According to DFT (PBEsol), In2 Li1 Pt1 Ti2 in P-6m2 has a formation energy of -0.3 eV/atom.
At the AM05 level, Hf1 Nb2 O8 Sr1 in C2/m (remark: doubtful: it includes the strain energy of another functional's geometry) shows a formation energy of -2.9 eV/atom.
According to PET-OMAD-S (machine-learned potential), Al2 Ge3 Hf4 Si1 in Cm has a formation energy of -0.6 eV/atom.
At the DFT (PBEsol) level, TaWMoP3 in Cm shows a formation energy of -0.8 eV/atom.
Measurements on PtCu3 (Pm-3m) find a formation enthalpy of -43.2 kJ/mol. According to r2SCAN meta-GGA, PtCu3 in C2/m has a formation energy of -0.1 eV/atom.
According to r²SCAN+SOC, W3NbC4 in Amm2 has a formation energy of -0.2 eV/atom.
According to r²SCAN+SOC, Au1 Cu3 In2 in Amm2 has a formation energy of 0.0 eV/atom.
At the HSE06+D3(BJ) level, S6 Sc3 Y1 in Cm shows a formation energy of -2.3 eV/atom.